crystal	symmetry	experiment	theory	result
Ta2W2Ir	I4/mmm	-	PET-OMat-S (machine-learned potential)	V/N 16.7 Å3/atom
Ca2MgN2	C2/m	-	r2SCAN+rVV10	theoretical band-gap energy 0.46 eV
Y6NiPdAg4	C2/m	-	DFT (PBEsol)	isotropic aggregate V_P 4.177 km s⁻¹; S-wave velocity of the polycrystalline material 2.111 km s⁻¹; Θ_D (elastic) 252.0 K
BaCaZnBi2	Cmc2_1	-	r2SCAN meta-GGA	V/N 33.4 Å3/atom
CdIn2S4	P-42m	CdIn2S4 (Fd-3m): volume = 22.48 Å³/atom (diffraction)	PET-OMat-S (machine-learned potential)	V/N 26.8 Å3/atom
VNb2Rh3	P4/mmm	-	r2SCAN meta-GGA	average DOS within approximately ±0.2 eV of the Fermi level 0.918 states/eV per atom
cubic CdO2	Pa-3	-	optPBE-vdW	enthalpy of formation -0.74 eV per atom
TiHfO4	I41/a	-	SevenNet-0 (machine-learned potential)	lowest optical phonon frequency at Γ (imaginary shown as negative) 117.7 cm⁻¹